Task: estimate the DFT-PBEsol result for TaTi3V6W2 [R3m, rhombohedral].
Answer: density of states within about 0.4 eV of the Fermi level 1.511 states/eV per atom, highest zone-centre vibration of the computed cell 379.0 cm⁻¹ and energy of mixing from Ta2V3W and Ti2V3W in the R-3m structure -0.295 meV/atom

Task: estimate the DFT (LDA) result for Cu substituting for Fe (next to 6 Ga and 3 U) in U3Fe2PtGa3 [P3] (1 in 6).
Answer: density of states within about 0.4 eV of the Fermi level 1.688 states/eV per atom, spin polarisation near the Fermi level 23.55 %, net spin moment of the cell 6.61 μB and largest spin moment on one atom 0.842 μB

Q: What does DFT-PBEsol give for neutral C in an interstitial position (C_i) in LaZnRhGe2 [I-4m2, tetragonal] (25-atom simulation cell)?
A: The density of states within about 0.4 eV of the Fermi level is 0.424 states/eV per atom.

Task: estimate the DFT-r2SCAN result for Ni substituting for Co (site 7 of 7) in Co7Cu3 [P3m1] (14.3% Ni).
Answer: density of states within about 0.4 eV of the Fermi level 0.666 states/eV per atom, spin polarisation near the Fermi level -59.13 %, net spin moment of the cell 11.01 μB and largest spin moment on one atom 1.848 μB

Q: What does DFT-PBEsol give for Cd substituting for Mg (site 2 of 3) in SrMg9Y2 [C2/m] (1 in 27)?
A: The density of states within about 0.4 eV of the Fermi level is 0.832 states/eV per atom.

Task: estimate the AM05 result for YbMn2Ge2 [I4/mmm, tetragonal] (remark: 4f moments left out).
Answer: density of states within about 0.4 eV of the Fermi level 0.629 states/eV per atom, spin polarisation near the Fermi level -19.67 % and largest spin moment on one atom 2.078 μB
When it is measured, the ordered moment is 3.03 μB (for Mn, at 10 K, by neutron diffraction, on a powder).

Task: estimate the vdW-DF3-opt1 result for a Ni substitutional on Pt (Ni_Pt) in Y2Pt [Pnma, orthorhombic] (1/8 substitution).
Answer: density of states within about 0.4 eV of the Fermi level 0.940 states/eV per atom

Task: estimate the SCAN result for HfCo6Si6 [P6/mmm, hexagonal].
Answer: density of states within about 0.4 eV of the Fermi level 0.486 states/eV per atom

Task: estimate the DFT-HSE06 result for a Si substitutional on Al (Si_Al) in Ti7Al [Fm-3m, cubic] (1/4 substitution).
Answer: density of states within about 0.4 eV of the Fermi level 0.989 states/eV per atom

Q: What does DFT-PBEsol give for Sn substituting for Cu (site 2 of 2) in Cu3AsS4 [Pmn21] (1 in 12)?
A: The density of states within about 0.4 eV of the Fermi level is 0.432 states/eV per atom.

Q: What does DFT-r2SCAN give for a Mo substitutional on Ni (Mo_Ni) in L12 MnNi3 [Pm-3m, cubic] (1/24 substitution) (remark: doubtful: the average over energy may be far from the value at the Fermi level itself, and can even change the other way)?
A: The density of states within about 0.4 eV of the Fermi level is 0.647 states/eV per atom.

Task: estimate the HISS result for a neutral Ba vacancy (V_Ba) in Ba3MgY3Se8 [R-3m, rhombohedral] (30-atom simulation cell).
Answer: density of states within about 0.4 eV of the Fermi level 0.000 states/eV per atom

Task: estimate the DFT-PBEsol result for MnFe5Co2 [I4/mmm, tetragonal].
Answer: density of states within about 0.4 eV of the Fermi level 0.995 states/eV per atom, spin polarisation near the Fermi level 22.63 % and largest spin moment on one atom 2.426 μB

Q: What does rVV10 give for TaWAs2 [Amm2, orthorhombic]?
A: The density of states within about 0.4 eV of the Fermi level is 0.572 states/eV per atom.

Task: estimate the HSEsol result for Au substituting for Mg in MgLaCuZn [F-43m] (1 in 8).
Answer: density of states within about 0.4 eV of the Fermi level 0.453 states/eV per atom

Task: estimate the DFT-PBEsol result for MoPt2Ag [P4/mmm, tetragonal].
Answer: density of states within about 0.4 eV of the Fermi level 0.571 states/eV per atom

Q: What does DFT-PBEsol give for WIrCo2 [Ama2, orthorhombic]?
A: The density of states within about 0.4 eV of the Fermi level is 0.768 states/eV per atom, the spin polarisation near the Fermi level is -0.63 % and the largest spin moment on one atom is 0.541 μB.

Q: What does DFT-PBEsol give for a S substitutional on Se (S_Se) (next to 2 Ga and 2 In) in In3Ga3Se8 [R-3m, rhombohedral] (1/16 substitution)?
A: The density of states within about 0.4 eV of the Fermi level is 0.268 states/eV per atom.

Task: estimate the DFT-r2SCAN result for a Ga substitutional on Al (Ga_Al) in TiMo5Al2 [R-3m, rhombohedral] (1/8 substitution).
Answer: density of states within about 0.4 eV of the Fermi level 1.068 states/eV per atom

Task: estimate the vdW-DF3-opt1 result for Cu substituting for Pt (next to 4 Mg and 8 Pt) in MgPt6Ga [P4/mmm] (1 in 24).
Answer: density of states within about 0.4 eV of the Fermi level 0.662 states/eV per atom

Task: estimate the DFT-PBEsol result for a neutral Ag-on-Zn antisite in LaAg3Zn2 [P6/mmm] (36-atom cell).
Answer: density of states within about 0.4 eV of the Fermi level 0.578 states/eV per atom

Q: What does r2SCAN+SOC give for Ga at a substitutional site (Ga_Ti) in alpha-Ti [P63/mmc, hexagonal] (1/36 substitution)?
A: The density of states within about 0.4 eV of the Fermi level is 1.107 states/eV per atom.

Q: What does SCAN+rVV10 give for a Pd substitutional on Si (Pd_Si) in η-Fe5Si3 (x_Pd = 8.33%)?
A: The density of states within about 0.4 eV of the Fermi level is 0.640 states/eV per atom, the spin polarisation near the Fermi level is -55.93 %, the net spin moment of the cell is 39.24 μB and the largest spin moment on one atom is 2.693 μB.

Q: What does DFT-r2SCAN give for Mg2Pt6B [Fm-3m]?
A: The density of states within about 0.4 eV of the Fermi level is 0.464 states/eV per atom.

Q: What does DFT-PBEsol give for TiZrCN [R3m]?
A: The density of states within about 0.4 eV of the Fermi level is 0.292 states/eV per atom.

Task: estimate the DFT-r2SCAN result for a N substitutional on O (N_O) (site 1 of 3) in Ca2Co3O8 [C2/m, monoclinic] (1/16 substitution).
Answer: density of states within about 0.4 eV of the Fermi level 0.271 states/eV per atom, spin polarisation near the Fermi level -91.99 %, net spin moment of the cell 7 μB and largest spin moment on one atom 0.901 μB

Q: What does DFT-HSE06 give for CaAg2 [Imma, orthorhombic]?
A: The density of states within about 0.4 eV of the Fermi level is 0.350 states/eV per atom.

Q: What does LAK give for RuAl5 [I4/mcm]?
A: The density of states within about 0.4 eV of the Fermi level is 0.421 states/eV per atom.

Q: What does PBEsol+SOC give for ThIrSi3 [I4mm] (under -2% of biaxial strain in the (001) plane (on the ordered crystal's own axes))?
A: The density of states within about 0.4 eV of the Fermi level is 0.388 states/eV per atom.

Task: estimate the AM05 result for BaSrCd2Hg2 [Imm2, orthorhombic].
Answer: density of states within about 0.4 eV of the Fermi level 0.684 states/eV per atom

Q: What does vdW-DF-cx give for SnGe [P-4m2]?
A: The density of states within about 0.4 eV of the Fermi level is 0.137 states/eV per atom.

Q: What does DFT-PBEsol give for a neutral Sc vacancy (V_Sc) (14-fold site) in Sc3Ru4Si [P4/mmm, tetragonal] (32-atom simulation cell)?
A: The density of states within about 0.4 eV of the Fermi level is 0.826 states/eV per atom.